DFT results

PBEsol predicts that Zn substituting for Li in LiInO2 (I41/amd) (1 in 8) has a substitutional energy of 2.5 eV.

PBEsol gives Te$_{\mathrm{S}}$ (site 5 of 6) in MgZn$_{2}$S$_{3}$ (P3m1) (site fraction 1/24) a calculated largest eigenvalue gap in the neighborhood of the Fermi level of 1.723 eV and a calculated HOMO-LUMO energy gap ΔE$_{HL}$ of 1.723 eV.

r2SCAN+rVV10 predicts that ordered PtS$_{0.2}$Se$_{1.4}$Te$_{0.4}$ (Cm) has a density of states N(E) averaged over approximately E$_{F}$ ± 0.4 eV of 0.248 states/eV per atom.

PBEsol predicts that a (11$\bar{2}$0)-oriented surface of Ga$_{2}$SiTe (P3m1) (8.3 Å thick) has an EA of 4.1 eV.

vdW-DF-C09 gives neutral V$_{\mathrm{Se}}$ in disodium selenite (P321) (supercell size: 36 atoms) a net spin magnetic moment per cell of 2 μB and a maximum local spin moment of 0.645 μB.

r2SCAN+rVV10 gives neutral V$_{\mathrm{N}}$ (site 2 of 2) in β-trisilicon tetranitride (P6$_{3}$/m) (42-site supercell, μ_N at the N-rich limit) a formation enthalpy of 6.4 eV.

GFN1-xTB (tight binding) predicts that a neutral W-on-Mo antisite (site 1 of 2) in NbWMo2S8 (P3m1) (36-atom cell) has a density of states N(E) averaged over approximately E$_{F}$ ± 0.4 eV of 0.240 states/eV per atom.

As measured, WO3 (P4/nmm) has a volume of 13.83 Å³/atom (diffraction). PET-OMat-S (machine-learned potential) predicts that α-tungstic oxide (P4/nmm) (remark: doubtful) has a cell volume per atom of 14 Å³/atom.

PBE+D3(BJ) predicts that Tl$_{3}$AlGa$_{2}$Se$_{5}$Te (Cm) has a G$_{H}$ of 15.04 GPa, a VRH-averaged elastic modulus E of 37.94 GPa, a highest Γ-point phonon frequency of the simulation cell of 375.7 cm-1, a ΔE$_{mix}$ vs. Cm Tl$_{3}$Ga$_{3}$Se$_{5}$Te and Cm Tl$_{3}$Al$_{3}$Se$_{5}$Te of -3.332 meV/atom and a Hill-averaged Poisson ratio of 0.262.

PBE predicts that a (110)-oriented surface of CoNiB$_{2}$ (Amm2) (6.2 Å thick) (remark: doubtful: it includes the strain energy of another functional's geometry) has a γ$_{surf}$ of 1.8 J/m^2.

PBE gives Pb$_{\mathrm{Pt}}$ (next to 8 Al, 2 Cu, 1 Ni and 3 Pt) in Pt$_{2}$NiCuAl$_{4}$ (C2) (site fraction 1/8) a density of states N(E) averaged over approximately E$_{F}$ ± 0.4 eV of 0.332 states/eV per atom.

r²SCAN gives neutral V$_{\mathrm{C}}$ (next to 3 Ta and 3 Zr) in ZrTa$_{3}$C$_{4}$ (P2$_{1}$/m) (supercell size: 32 atoms) a density of states N(E) averaged over approximately E$_{F}$ ± 0.4 eV of 0.304 states/eV per atom.

BLYP gives a sheet of Hf2Zr2Se5S3 a VBM depth below vacuum of 5.6 eV.

LDA predicts that a (010)-oriented surface of ordered Sn$_{0.5}$Si$_{0.5}$O$_{2}$ (Cmmm) (12.9 Å thick) has a calculated E$_{g}$^dir of 1.546 eV.

PBEsol predicts that a (001)-oriented surface of yttrium monophosphide (Fm$\bar{3}$m) (22.4 Å thick) has a γ$_{surf}$ of 0.8 J/m^2.

r2SCAN+rVV10 gives W3MoSe4Te2S2 (Pm) a directional harmonic mean hole mass ⟨1/m$_{h}$*⟩⁻¹ of 0.883 m₀.